First-principles data

| Formula | Symmetry | Case | Method | Remark | Result | observed |
|---|---|---|---|---|---|---|
| Nb2MoIr | Fm-3m | - | PBEsol+DMFT | - | largest screened d-shell local moment in the paramagnetic phase 0.082 μ_B; largest instantaneous d-shell magnetic moment 1.716 μ_B; quasiparticle mass enhancement factor m*/m_b 1.073 | - |
| rhombohedral MoN3Ta2 | R32 | +2% strain along [0001], no Poisson relaxation | GGA-PBEsol | - | density of states within about 0.2 eV of the Fermi energy 0.397 states/eV per atom; E(ε) − E(0) 9.941 meV atom⁻¹; uniaxial stress (tension positive) 15.10 GPa | - |
| tetragonal AgAuTi4Zr6 | I4/mmm | - | GGA-PBEsol | - | formation enthalpy -0.10 eV atom⁻¹ | - |
| wurtzite MgSe | P63mc | - | HSE | - | mean atomic volume 26.3 A^3/atom | - |
| rhombohedral ordered In0.6Ga0.2Al0.2P | R3m | - | GGA-PBEsol | - | formation enthalpy -0.29 eV atom⁻¹ | - |
| VRuSi | P63/mmc | - | GGA-PBEsol | - | mean atomic volume 12.8 A^3/atom | - |
| tetragonal H4La2S2Sr | I4/mmm | - | GGA-PBEsol | - | static dielectric constant κ 14.5 | - |
| orthorhombic AlAsGa2Sb2 | Imm2 | constrained to the Ga2AlPSb2 lattice | r²SCAN | - | lowest zone-center optical phonon frequency (negative if imaginary) 59.88 cm-1 | - |
| monoclinic CsI4In2Tl | P2/m | - | GGA-PBEsol | - | formation enthalpy -0.86 eV atom⁻¹ | - |
| rhombohedral AgSn2 | R-3m | - | MACE-MPA-0 (machine-learned potential) | doubtful: it relaxed to a cell whose proportions differ from the given one's by over 8% | mean atomic volume 26.5 A^3/atom | - |
| LaAuSe2 | Pnnm | -1.5% biaxial strain in the (010) plane | r²SCAN | without LO-TO splitting | highest phonon wavenumber at q = 0 (without LO–TO splitting) 228 cm-1 | - |
| rhombohedral ordered Mg0.4Hg0.2Zn0.4Te | R3m | +6.75% shear, axes [0001] and [11-20] | PET-OMAD-S (machine-learned potential) | - | E(ε) − E(0) 5.175 meV atom⁻¹; shearing stress (τ) 0.805 GPa | - |
| tetragonal BaLaN | P4/nmm | - | AM05 | - | mean atomic volume 31.0 A^3/atom | - |
| Ba3GeS5 | P-43m | - | MACE-MPA-0 (machine-learned potential) | - | compression modulus 41 GPa | - |
| rhombohedral Co3Ru | R-3m | - | HSE | - | mean atomic volume 12.3 A^3/atom | - |
| NbZn2Ga | P4/mmm | -2.25% uniaxial strain along [100], other dimensions held | PET-OMat-S (machine-learned potential) | without LO-TO splitting | highest phonon wavenumber at q = 0 (without LO–TO splitting) 251 cm-1 | - |
| Ag2GeSiS4 | Fmm2 | - | GGA-PBEsol | - | electron effective mass m* 0.38 mₑ | - |
| trigonal C2LaNSc2 | P-3m1 | - | PBEsol+SOC | - | computed VBM–CBM gap 0.00 eV | - |
| orthorhombic AgNb5 | Cmmm | uniaxial strain ε = -3% along [100] | r²SCAN | - | density of states within about 0.2 eV of the Fermi energy 0.953 states/eV per atom; E(ε) − E(0) 7.025 meV atom⁻¹; uniaxial stress (tension positive) -4.307 GPa | - |
| orthorhombic RhW | Pmma | biaxially strained by +1.2% in the (010) plane | MN15-L | - | computed VBM–CBM gap 0.00 eV | unstrained RhW (phase not stated): band gap = 0 eV (a metal, no gap) |
| orthorhombic Al3La | Pmmn | - | SOGGA | - | formation enthalpy -0.38 eV atom⁻¹ | Al3La (P63/mmc): formation enthalpy = -176 kJ/mol (powder, direct calorimetry) |
| tetragonal perovskite HfO3Sr | - | biaxially strained by +1.5% in the (110) plane | optB88-vdW | - | computed VBM–CBM gap 4.02 eV | unstrained HfO3Sr (cubic perovskite, Pm-3m): band gap = 6.1 eV |
| orthorhombic O4Sr2Ti | Pbam | constrained to the Sr2HfO4 lattice | evGW0@r²SCAN | - | computed min. direct gap 4.937 eV | - |
| trigonal NTi6 | P-31m | biaxially strained by +1% in the (0001) plane | r²SCAN | - | density of states within about 0.2 eV of the Fermi energy 0.744 states/eV per atom; E(ε) − E(0) 2.826 meV atom⁻¹; direction-averaged in-plane stress σ_ip (positive for tension) 2.803 GPa | - |